First-principles data

NaLaRuH6 (F-43m) | DFT-HSE06 | calculated smallest direct gap 3.878 eV
Cs2LiInCl6 (P-3m1), +1.5% uniaxial strain along [1-100] | DD-r²SCANH+SOC | calculated smallest direct gap 7.173 eV
NaPH2 (Imm2) | DFT-PBEsol | calculated smallest direct gap 1.927 eV
BaBiO2Cl (Cmcm) | DFT-HSE06 | calculated smallest direct gap 4.375 eV; vs lab value: band gap 3.71 eV (powder, UV-vis diffuse reflectance)
Ca3SiO (Imma) | DFT-HSE06 | calculated smallest direct gap 0.530 eV; vs lab value: band gap 0.87 eV (powder, diffuse reflectance)
BePbS2 (Pmc21) | DFT (LDA) (remark: doubtful: the result may owe much to the strain of another method's geometry) | calculated smallest direct gap 1.543 eV
BiIn3Se6 (Pm), on the lattice of BiSb3Se6 | HSE06+D3(BJ) | calculated smallest direct gap 1.649 eV
Mg2Cd3S4Se (R3m) | DFT (LDA) | calculated smallest direct gap 1.004 eV
Sr2BN2Cl (R-3m), on the lattice of Sr2BN2Br | M05 | calculated smallest direct gap 5.128 eV
CuCd2AlSe4 (I-42m) | DFT-HSE06 | calculated smallest direct gap 1.762 eV
Ga2AlNP2 (Imm2) | DFT-HSE06 | calculated smallest direct gap 1.196 eV
wurtzite ZnSe (P63mc), +2% biaxial strain in the (11-20) plane | DFT-r2SCAN | calculated smallest direct gap 1.663 eV; vs lab value: unstrained ZnSe (wurtzite, P63mc): band gap 2.8 eV (300 K, direct)
Li3PO4 (I-42m) | GAM | calculated smallest direct gap 6.424 eV; vs lab value: Li3PO4 (γ, Pnma): band gap 8.0 eV (single crystal)
Ga7AlS8 (P3m1), +1% uniaxial strain along [11-20], other dimensions held | HSE06+D3(BJ) | calculated smallest direct gap 2.665 eV | energy relative to the unstrained cell 0.808 meV/atom | uniaxial stress, positive in tension 1.228 GPa
CaTl2GeSe4 (I-42m), on the lattice of CaTl2SiSe4 | DFT-r2SCAN | calculated smallest direct gap 1.115 eV
Ba2AuAs (Fm-3m) | DFT-HSE06 | calculated smallest direct gap 1.254 eV
CsRbCa2Sb2 (P4mm) | PBE0 | calculated smallest direct gap 2.932 eV
Pb2SSe (P-4m2) | GW (G0W0@PBEsol) | calculated smallest direct gap 1.118 eV; vs lab value: PbS0.5Se0.5 (alloy, Fm-3m): band gap 0.33 eV (300 K)
HfZr2GeO8 (Cmm2), on the lattice of HfTi2GeO8 | LC-ωPBE | calculated smallest direct gap 10.21 eV
Cs2InBiI6 (R-3) | revM06 | calculated smallest direct gap 2.459 eV
Mg2Si (Fm-3m), at 1.5 GPa | DFT-HSE06 | calculated smallest direct gap 2.761 eV; vs lab value: Mg2Si (fluorite, Fm-3m) at ambient pressure: smallest direct gap 2.1 eV (Γ15 to Γ1 transition, from optical spectra)
AlNbO4 (P2/c) | GW (G0W0@PBEsol) | calculated smallest direct gap 5.098 eV
Mg2CuInSe4 (I-42m) | evGW@r²SCAN | calculated smallest direct gap 1.754 eV
Sc3AlN4 (I4/mmm) | DFT-HSE06 | calculated smallest direct gap 1.405 eV
Sc4GaN5 (Immm) | HISS | calculated smallest direct gap 2.480 eV
TiS2 (P63mc), +2.4% biaxial strain in the (0001) plane, other dimensions held | HSE12 | calculated smallest direct gap 1.551 eV
MgIn2Se4 (P-42m) | DFT-r2SCAN | calculated smallest direct gap 1.588 eV
SnInPSe (P3m1) | DFT (LDA) | calculated smallest direct gap 0.282 eV
HgCd3Se4 (P-43m) | DFT-HSE06 | calculated smallest direct gap 1.022 eV
PbSe2 (I4/mcm), +1.5% uniaxial strain along [100], other dimensions held | LAK | calculated smallest direct gap 0.844 eV
MnPtO4 (I41md) | DFT-HSE06 | calculated smallest direct gap 1.632 eV | largest spin moment on one atom 2.680 μB
Rb2NaP (P63/mmc), -0.75% biaxial strain in the (0001) plane | DFT-HSE06 | calculated smallest direct gap 0.834 eV | energy relative to the unstrained cell 0.400 meV/atom | mean in-plane stress, positive in tension -0.253 GPa